Simulation summary

Within PBE, Ni2KS2 (I4/mmm) is found to have a calculated band gap of 0.00 eV. As measured, it has a band gap of 0 eV (a metal, no gap).

Within HSE06@PBE, the (100) ZrO2 surface (Pca2_1) (thickness t = 10.5 Å) is found to have a calculated band gap of 5.45 eV. In the lab, bulk ZrO2 (phase not stated) shows a band gap of 5.8 eV (indirect).

the (110) cubic K3Sb surface (thickness t = 11.6 Å) was studied in optB88-vdW (remark: doubtful: the cells may differ in a second way, such as a distortion that only some of them made, so their differences needn't come from the stated change), where its calculated band gap equals 0.58 eV. In the lab, K3Sb (cubic, Fm-3m) shows a band gap of 1.4 eV (p-type photocathode).

Within HSE06, a two-dimensional structure of Janus SnSSe (4-layer-thick film) is found to have a calculated band gap of 1.22 eV. In the lab, SnSSe (alloy, P-3m1) shows a band gap of 1.59 eV (nanostructure, diffuse reflectance).